HSE06 gives Ti₃Co₄Cu [R3̄m] an atomic volume of 12 Å³ per atom. PBEsol gives Mg2CdHg3O6 [C2/m] a CBM effective mass of 0.42 m0. GW (G0W0@PBEsol) predicts that ordered In₀.₆Al₀.₄P [R3m] (under biaxial strain of -3% in the (112̄0) plane) has a theoretical band gap Eg of 1.1 eV. Measurements on In0.6Al0.4P (alloy, P63mc) find a band gap of 2.23 eV (nanostructure, 300 K, photoluminescence). PBEsol predicts that Sr2Cu2MgO2Se2 [I4/mmm] (at 16 GPa) has a CBM effective mass of 0.41 m0.